{"formula": "Cd4ZnSeTe4", "sg": "I-4m2", "case": "-1.5% biaxial strain in the (001) plane", "xc": "Stillinger-Weber (force field)", "remark": "without LO-TO splitting", "ω_max(Γ) [cm-1]": 264}
{"formula": "orthorhombic In2Ga4PAs5", "sg": "No. 25", "xc": "evGW0@PBEsol", "calculated minimum direct energy gap [eV]": 0.946}
{"formula": "VIr3", "sg": "Pm-3m", "case": "+1.5% uniaxial strain along [001]", "xc": "r²SCAN", "ρ [g/cc]": 18.73, "⟨d_NN⟩ [angstrom]": 2.682, "shortest bond length from Ir to its first coordination sphere [angstrom]": 2.682, "first-shell Ir bond distance (max.) [angstrom]": 2.708, "mean transverse normal strain [%]": -0.430}
{"formula": "rhombohedral Al2GaB6", "sg": "No. 166", "xc": "r2SCAN-L", "heat of formation [eV per atom]": 0.2}
{"formula": "cubic Sc4As3Se", "sg": "No. 221", "xc": "PET-OMAD-S (machine-learned potential)", "V/N [Å³/atom]": 20}
{"formula": "BaAlGaO4", "sg": "Cc", "xc": "HSE06", "V/N [Å³/atom]": 15}
{"formula": "tetragonal B7NSb6", "sg": "No. 119", "xc": "PBEsol", "heat of formation [eV per atom]": 0.5}
{"formula": "SnGe2SiO8", "sg": "Cmmm", "xc": "r²SCAN", "V/N [Å³/atom]": 10}
{"formula": "orthorhombic Ti3NiPd2Ge3", "sg": "No. 38", "xc": "LDA", "V/N [Å³/atom]": 14}
{"formula": "TaNi5", "sg": "P-62m", "case": "-4.5% uniaxial strain along [0001]", "xc": "r2SCAN+SOC", "V/N [Å³/atom]": 11}
{"formula": "cubic Mg2Y", "sg": "No. 227", "xc": "r²SCAN", "EPC constant λ": 0.461, "electronic MFP λ_e (T = 300 K) [nm]": 3.788}
{"formula": "tetragonal HfTeH2", "sg": "No. 107", "xc": "PET-OMat-S (machine-learned potential)", "modulus of rigidity (Hill average) [GPa]": 57.88, "isotropic Young's modulus in the Voigt–Reuss–Hill (VRH) scheme [GPa]": 139.9, "elastic constant C11 [GPa]": 214.8, "elastic constant C12 [GPa]": 17.14, "elastic constant C13 [GPa]": 31.94, "elastic constant C33 [GPa]": 138.2}
{"formula": "tetragonal Mn3Fe2", "sg": "No. 123", "xc": "PET-OMat-S (machine-learned potential)", "elastic constant C44 [GPa]": 121.5, "ν_VRH": 0.333, "polycrystalline longitudinal sound velocity [km s⁻¹]": 5.898, "transverse sound velocity v_t of the polycrystalline aggregate [km s⁻¹]": 2.952, "Θ_D (elastic) [K]": 441.0}
{"formula": "monoclinic Li3AlGa2O6", "sg": "No. 12", "xc": "PBEsol", "average of the 6 shortest interatomic distances from the Li site [angstrom]": 2.128}
{"formula": "tetragonal BeAg2TiSe4", "sg": "No. 121", "xc": "r²SCAN", "heat of formation [eV per atom]": -0.7}
{"formula": "orthorhombic Nb4Pt", "sg": "No. 69", "xc": "LDA", "average DOS within approximately ±0.2 eV of the Fermi level [states/eV per atom]": 1.064}
{"formula": "orthorhombic Sc4Pd4Ag3Au", "sg": "No. 44", "xc": "PBEsol", "V/N [Å³/atom]": 17}
{"formula": "trigonal SnSiC", "sg": "No. 164", "case": "-3% uniaxial strain along [1-100]", "xc": "SevenNet-0 (machine-learned potential)", "lowest optical-branch frequency at the BZ center (negative for an imaginary mode) [cm-1]": 55.31}
{"formula": "tetragonal BaHgSbH", "sg": "No. 129", "xc": "PET-MAD-S 1.6 (machine-learned potential)", "elastic constant C44 [GPa]": 21.87, "ν_VRH": 0.283, "polycrystalline longitudinal sound velocity [km s⁻¹]": 2.690, "transverse sound velocity v_t of the polycrystalline aggregate [km s⁻¹]": 1.479, "Θ_D (elastic) [K]": 167.8}
{"formula": "scheelite-type barium molybdate", "sg": "No. 88", "xc": "HSE06@PBE", "calculated band gap [eV]": 5.9, "observed": "band gap = 4.43 eV (Urbach fit of absorption edge)"}
{"formula": "ZnAl2Se4", "sg": "I-4", "xc": "PBEsol", "energy difference ΔE with respect to the P-42m phase [meV/atom]": -6.60}
{"formula": "orthorhombic VNbO4", "sg": "No. 35", "xc": "AM05", "average DOS within approximately ±0.4 eV of the Fermi level [states/eV per atom]": 0.510, "spin polarization ratio near the Fermi energy [%]": 85.47, "largest local magnetic moment (spin contribution) [Bohr magnetons]": 1.336}
{"formula": "hcp Ru", "sg": "P63/mmc", "case": "-2% uniaxial strain along [1-100]", "xc": "MS-PBEl", "remark": "doubtful", "ΔE vs. the undeformed cell [meV/atom]": 10.09}
{"formula": "tetragonal LuPd2Si2", "sg": "No. 139", "xc": "r²SCAN", "heat of formation [eV per atom]": -0.9}